Computed values

Task: estimate the GAM result for ZrZnPbAl (Pmmm, No. 47) (under biaxial strain of -2.4% in the (001) plane).
Answer: volume per atom 19 Å3/atom

Q: What does PET-OMat-S (machine-learned potential) give for Ba$_{3}$CoV$_{2}$O$_{9}$ (P$\bar{3}$m1, No. 164)?
A: The volume per atom is 13 Å3/atom.

As measured, Au2CeSi2 (I4/mmm) has a volume of 18.89 Å³/atom (diffraction).
Q: What does PBEsol give for tetragonal Au2CeSi2 (I4/mmm, no. 139)?
A: The volume per atom is 18 Å3/atom.

Task: estimate the WC result for β1-Cu$_{3}$Al.
Answer: volume per atom 12 Å3/atom

Task: estimate the r2SCAN result for NiMo (Pm$\bar{3}$m, No. 221).
Answer: volume per atom 13 Å3/atom

Q: What does SevenNet-0 (machine-learned potential) give for NbAg$_{3}$ (Pm$\bar{3}$m, No. 221)?
A: The volume per atom is 18 Å3/atom.

Q: What does r2SCAN give for Ir$_{6}$Zn$_{3}$Al$_{2}$Ga (Cmmm, No. 65)?
A: The volume per atom is 14 Å3/atom.

Q: What does HSE06 give for RbKNaSb (P-6m2)?
A: The volume per atom is 40 Å3/atom.

Task: estimate the HSE06 result for ordered Ti$_{2}$In$_{0.5}$Ga$_{0.5}$C (R$\bar{3}$m, No. 166).
Answer: volume per atom 14 Å3/atom

Task: estimate the r2SCAN result for Sc$_{2}$NaAgTe$_{4}$ (Ima2, No. 46).
Answer: volume per atom 28 Å3/atom

Task: estimate the AM05 result for MoRu$_{2}$Ni (P4/mmm, No. 123).
Answer: volume per atom 13 Å3/atom

When PbS (Fm-3m) is measured, the volume is 26.06 Å³/atom (250 K, diffraction).
Task: estimate the HSE06 result for PbS (R3m).
Answer: volume per atom 32 Å3/atom